We ran WC on TaNbN2 (Pmm2) and found that its electronic density of states near the Fermi level (within about 0.2 eV) is 0.064 states/eV per atom.
When SnTe (tin telluride) (P42/mmc, tetragonal) (on the lattice of PtTe) is calculated with r2SCAN (remark: doubtful), the electronic density of states near the Fermi level (within about 0.2 eV) is 0.461 states/eV per atom.
When Zr2AuC (P63/mmc, hexagonal) is calculated with HSE06, the electronic density of states near the Fermi level (within about 0.2 eV) is 0.736 states/eV per atom.
When YHfP2 (R-3m) is calculated with r²SCAN+SOC, the electronic density of states near the Fermi level (within about 0.2 eV) is 0.340 states/eV per atom and the mean carrier speed at the Fermi energy is 7.088 10⁵ m/s.
We ran r2SCAN on In4NAs3 (R3m, rhombohedral) (-1.6% biaxial strain in the (0001) plane) and found that its electronic density of states near the Fermi level (within about 0.2 eV) is 0.088 states/eV per atom, its strain energy is 5.005 meV per atom and its avg. in-plane stress (+ = tension) is -2.039 GPa.
We ran rSCAN on IrPdCuGa (F-43m, cubic) (-2% biaxial strain in the (001) plane) and found that its electronic density of states near the Fermi level (within about 0.2 eV) is 0.320 states/eV per atom, its mean carrier speed at the Fermi energy is 6.251 10⁵ m/s, its strain energy is 6.159 meV per atom and its avg. in-plane stress (+ = tension) is -3.306 GPa.
We ran HSE06 on VNi2Si2 (P4/mbm, tetragonal) and found that its electronic density of states near the Fermi level (within about 0.2 eV) is 0.339 states/eV per atom.
When Mn2N (dimanganese nitride) (P63/mmc, hexagonal) (+2.4% biaxial strain in the (0001) plane) is calculated with HSE06, the electronic density of states near the Fermi level (within about 0.2 eV) is 0.468 states/eV per atom, the strain energy is 21.16 meV per atom and the avg. in-plane stress (+ = tension) is 15.06 GPa.
When PbS2 (lead(IV) sulfide) (P63mc, hexagonal) is calculated with LDA, the electronic density of states near the Fermi level (within about 0.2 eV) is 0.172 states/eV per atom.
When Ti3NbMoSi3 (P4mm, tetragonal) (on the lattice of Ti3NbMoAl3) is calculated with HSE12s, the electronic density of states near the Fermi level (within about 0.2 eV) is 0.335 states/eV per atom, the spin polarization P close to the Fermi level is -9.16 % and the largest atomic spin magnetic moment is 0.828 μ_B.
When AgNiP (I4/mmm, tetragonal) is calculated with HSE06, the electronic density of states near the Fermi level (within about 0.2 eV) is 0.362 states/eV per atom.
We ran r²SCAN+rVV10 on SnSe (P3m1) (-1.2% biaxial strain in the (0001) plane) and found that its electronic density of states near the Fermi level (within about 0.2 eV) is 0.041 states/eV per atom, its strain energy is 1.591 meV per atom and its avg. in-plane stress (+ = tension) is -0.713 GPa.
We ran GW (G0W0 from PBE) on Hf3SiC (Pm-3m, cubic) and found that its electronic density of states near the Fermi level (within about 0.2 eV) is 0.740 states/eV per atom.
When Nb5W3 (P4/mmm, tetragonal) is calculated with r²SCAN+SOC, the electronic density of states near the Fermi level (within about 0.2 eV) is 0.860 states/eV per atom.
We ran optB88-vdW on SrPt3Al2 (P6/mmm) and found that its electronic density of states near the Fermi level (within about 0.2 eV) is 0.284 states/eV per atom.
We ran PBEsol+SOC on VFeCoGe (F-43m, cubic) and found that its electronic density of states near the Fermi level (within about 0.2 eV) is 0.534 states/eV per atom, its largest atomic spin magnetic moment is 1.032 μ_B and its largest orbital moment magnitude on any atom is 0.027 μ_B.
We ran r2SCAN on Ta3Ru (P4/mmm, tetragonal) and found that its electronic density of states near the Fermi level (within about 0.2 eV) is 0.375 states/eV per atom, its mean carrier speed at the Fermi energy is 6.191 10⁵ m/s, its G_VRH is 97.90 GPa, its Young's modulus E in the Hill approximation is 258.5 GPa, its elastic stiffness coefficient c11 is 358.6 GPa and its elastic stiffness coefficient c12 is 207.4 GPa.
When Ta6NiPt (Pm-3, cubic) is calculated with LDA, the electronic density of states near the Fermi level (within about 0.2 eV) is 1.024 states/eV per atom.
When HfAl2Si (Cmcm, orthorhombic) is calculated with PBEsol, the electronic density of states near the Fermi level (within about 0.2 eV) is 0.274 states/eV per atom.
When Co2Zn2Si (P-3m1, trigonal) (on the lattice of Co2Al2Si) is calculated with HSE06, the electronic density of states near the Fermi level (within about 0.2 eV) is 0.335 states/eV per atom.
When CSi7 (R3, rhombohedral) is calculated with PBEsol, the electronic density of states near the Fermi level (within about 0.2 eV) is 0.163 states/eV per atom.
When Ta3FeRh2 (P4/mmm, tetragonal) is calculated with LAK, the electronic density of states near the Fermi level (within about 0.2 eV) is 0.842 states/eV per atom.
We ran HSE06 on Pt3Pd (I4/mmm, tetragonal) (+3% biaxial strain in the (001) plane, other dimensions held) and found that its electronic density of states near the Fermi level (within about 0.2 eV) is 1.267 states/eV per atom, its mean carrier speed at the Fermi energy is 3.327 10⁵ m/s, its strain energy is 38.13 meV per atom and its avg. in-plane stress (+ = tension) is 12.43 GPa.
When Ba2TaSnO6 (P4/mmm, tetragonal) is calculated with r2SCAN, the electronic density of states near the Fermi level (within about 0.2 eV) is 0.099 states/eV per atom.
We ran v2-sregTM on TaSnSe2 (P-6m2) and found that its electronic density of states near the Fermi level (within about 0.2 eV) is 0.411 states/eV per atom and its mean carrier speed at the Fermi energy is 5.223 10⁵ m/s.
We ran r²SCAN+D3(BJ) on NbO (niobium monoxide) (Pm-3m, cubic) (at 10 GPa) and found that its electronic density of states near the Fermi level (within about 0.2 eV) is 0.326 states/eV per atom.
As measured, FeAu3 (alloy, Fm-3m) has an ordered moment of 3 μB (for Fe, SQUID magnetometry). When FeAu3 (Pmmn, orthorhombic) is calculated with PBEsol, the electronic density of states near the Fermi level (within about 0.2 eV) is 0.809 states/eV per atom, the spin polarization P close to the Fermi level is -62.63 %, the G_VRH is 38.93 GPa, the Young's modulus E in the Hill approximation is 108.6 GPa, the largest atomic spin magnetic moment is 3.167 μ_B and the Poisson's ratio from the Hill-averaged bulk and shear moduli is 0.395.
We ran HSE06 on SnGe3 (R-3m) and found that its electronic density of states near the Fermi level (within about 0.2 eV) is 0.024 states/eV per atom.
When Mg4RhCu (I422, tetragonal) (+6.75% shear strain between [110] and [001]) is calculated with PBEsol, the electronic density of states near the Fermi level (within about 0.2 eV) is 0.272 states/eV per atom, the strain energy is 9.599 meV per atom and the stress in shear is 2.542 GPa.
When CuSc4C2S (P-6m2, hexagonal) is calculated with r2SCAN, the electronic density of states near the Fermi level (within about 0.2 eV) is 0.439 states/eV per atom.
When Ti2N2S (P-3m1, trigonal) is calculated with TPSS, the electronic density of states near the Fermi level (within about 0.2 eV) is 0.042 states/eV per atom.
We ran HSE12s on NbRuCo2 (P4/mmm, tetragonal) and found that its electronic density of states near the Fermi level (within about 0.2 eV) is 0.498 states/eV per atom, its mean carrier speed at the Fermi energy is 5.081 10⁵ m/s, its G_VRH is 146.0 GPa, its Young's modulus E in the Hill approximation is 371.6 GPa, its elastic stiffness coefficient c11 is 417.5 GPa and its elastic stiffness coefficient c12 is 230.1 GPa.